DFT results

tetragonal ordered CsO₄I₀.₅Br₀.₅ (I4̄m2, tetragonal) was studied in M11-L, where its theoretical direct gap E_g,dir equals 3.770 eV. triclinic CaMgMo₂N₆ (P1, triclinic) (ε_biax = -1% in the (010) plane) was studied in SCAN, where its theoretical direct gap E_g,dir equals 0.429 eV. Within HSE06, AuBi3O6 (P2/m) is found to have a theoretical direct gap E_g,dir of 2.414 eV. Within AM05, rhombohedral Al₅Ga₂P₆As (R3m, rhombohedral) (at a pressure of 4 GPa) is found to have a theoretical direct gap E_g,dir of 1.982 eV. orthorhombic ordered Ga₀.₄Al₀.₆P₀.₂As₀.₈ (Imm2, orthorhombic) (keeping the In₂Al₃PAs₄ lattice) was studied in HSE06, where its theoretical direct gap E_g,dir equals 1.631 eV. Within rMS-RPBEl, tetragonal PbSnO₃ (I4/mcm, tetragonal) (ε_biax = +0.75% in the (001) plane) is found to have a theoretical direct gap E_g,dir of 2.024 eV. Experiment gives unstrained PbSnO3 (Fd-3m) a band gap of 2.8 eV (powder, UV-vis diffuse reflectance). CaIn2Po4 (I422) was studied in HSE06, where its theoretical direct gap E_g,dir equals 0.981 eV. Within HSE06, K2PdHg2Cl8 (C2/m) is found to have a theoretical direct gap E_g,dir of 3.232 eV and a harmonic average of the effective mass of holes over crystal directions of 2.158 m_e. Within ωB97X, tetragonal Cs₅AuO₂Te (P4/mmm, tetragonal) ([001] axis strained by +1.5%, remaining dimensions unchanged) is found to have a theoretical direct gap E_g,dir of 6.232 eV and a median energy of optical transitions of 11.88 eV. triclinic C₉H₉NO₂ (P1̄, triclinic) was studied in BEEF-vdW, where its theoretical direct gap E_g,dir equals 2.921 eV. Within HSE06, Cd3Zn2STe4 (Cm) (at 3 GPa) is found to have a theoretical direct gap E_g,dir of 1.772 eV and a harmonic average of the effective mass of holes over crystal directions of 0.265 m_e. Cs3RbK2P2 (P3m1) was studied in PBEsol, where its theoretical direct gap E_g,dir equals 0.379 eV. C18H10Cl2O2S2 (P21/c) was studied in M05-2X, where its theoretical direct gap E_g,dir equals 4.270 eV. Within LDA, C4H6Se2 (P21/c) is found to have a theoretical direct gap E_g,dir of 1.194 eV. Within r2SCAN, trigonal NaIrS₂ (P3̄m1, trigonal) is found to have a theoretical direct gap E_g,dir of 1.584 eV. Within SCAN, Cd2OSe (I-42d) (at 8 GPa) is found to have a theoretical direct gap E_g,dir of 0.295 eV. Within DD-RSH-CAM, monoclinic InNbO₄ (P2/c, monoclinic) is found to have a theoretical direct gap E_g,dir of 6.048 eV. monoclinic Ca₂Si₃O₈ (C2/m, monoclinic) (ε_biax = -1% in the (001) plane) was studied in B3PW91, where its theoretical direct gap E_g,dir equals 7.036 eV and its median energy of optical transitions equals 15.05 eV. trigonal ordered Ga₀.₆₂₅Al₀.₃₇₅Te₀.₃₇₅Se₀.₆₂₅ (P3m1, trigonal) (at a pressure of 2 GPa) was studied in HSE06+D3, where its theoretical direct gap E_g,dir equals 1.435 eV. Within evGW0@r²SCAN, monoclinic ferrocene (C₁₀H₁₀Fe) (at a pressure of 2 GPa) is found to have a theoretical direct gap E_g,dir of 4.974 eV. chalcopyrite ZnSiAs₂ (ε_biax = -2.4% in the (110) plane) was studied in evGW0@r²SCAN, where its theoretical direct gap E_g,dir equals 1.463 eV. Measurements on unstrained ZnSiAs2 (chalcopyrite, I-42d) find a smallest direct gap of 2.13 eV (298 K). Within PBEsol, hexagonal perovskite BaNiO₃ (ε_biax = +1% in the (112̄0) plane) is found to have a theoretical direct gap E_g,dir of 1.121 eV. Within HSE06, monoclinic Mg₂SnCdSe₄ (C2/m, monoclinic) (ε_biax = +1.5% in the (010) plane) is found to have a theoretical direct gap E_g,dir of 2.152 eV, an elastic strain energy of 3.480 meV atom⁻¹ and a direction-averaged in-plane stress σ_ip (positive for tension) of 1.662 GPa. X2-Sc₂SiO₅ (C2/c, monoclinic) (+1.5% (001) biaxial strain, out-of-plane dimension fixed) was studied in DD-r²SCANH, where its theoretical direct gap E_g,dir equals 7.421 eV.